When InY3P4 (Pm-3m, #221) is calculated with DFT-r2SCAN, the DOS within ~0.4 eV of E_F is 0.176 states/eV per atom.

In experiments on undoped LiF (Fm-3m), the optical gap is 12.6 eV (lowest exciton). When a Hg-on-Li substitution (Hg_Li) in LiF (I4/mmm, #139) (under +0.5% of biaxial strain in the (001) plane, 1 in 16) is calculated with DFT (LDA), the calculated largest spacing between adjacent energy levels near the Fermi level is 3.992 eV and the calculated occupied-unoccupied gap is 0.029 eV.

When a Bi-on-Ge substitution (Bi_Ge) in GeSiO4 (Cmmm, #65) (1 in 4) is calculated with DFT-r2SCAN, the unit-cell parameter a is 6.147 Å, the lattice constant b is 6.312 Å, the cell parameter along the c axis is 2.860 Å, the doped-site bond distance d_avg, averaged over the 6 nearest neighbours is 2.118 Å and the relative change in volume per atom is 8.179 %.

In experiments on BN (cubic, F-43m), the electron affinity is -0.3 eV. We ran DFT (LDA) on a two-dimensional structure of BN (Fmm2, #42) (1 layer) and found that its E_vac − E_CBM is 1.48 eV.

When MgCaH4 (P2_1/m, #11) is calculated with MACE-MPA-0 (machine-learned potential), the volume is 10.8 Å³ per atom.

When GeBiSbSe4 (R3m, #160) is calculated with DFT (LDA), the ΔE_f is -0.24 eV per atom.

When Al2AsPO8 (I-4) is calculated with PBE+D3(BJ) (remark: doubtful: it includes the strain energy of another functional's geometry), the mixing enthalpy with respect to I-4 AlAsO4 and I-4 AlPO4 is 1.251 meV per atom.

When neutral C in an interstitial position (C_i) in Mo2WTaN4 (P3m1, #156) (32-atom cell, from the pure elements) is calculated with DFT-PBE (remark: doubtful: it includes the strain energy of another functional's geometry), the formation energy E_f is 4.55 eV.

We ran PBE+D3(BJ) on a two-dimensional structure of TaAsBr (R3m, #160) (1 layer) and found that its DOS within ~0.2 eV of E_F is 1.047 states/eV per atom.

When a Sb-on-As substitution (Sb_As) (next to 2 Al and 2 Ga) in AlGa2As3 (P2, #3) (1 in 12) is calculated with DFT-PBEsol (remark: doubtful: it includes the strain energy of another functional's geometry), the energy of substitution is 0.74 eV.

When RuAlLa (Imma, #74) is calculated with DFT-PBE, the mean Al–neighbor distance (6 nearest neighbors) is 2.791 Å.

When NbTi3N4(100) (I4/mmm, #139) (10.7 Å film) is calculated with optB88-vdW (remark: doubtful: it includes the strain energy of another functional's geometry), the surface energy σ is 1.59 J/m².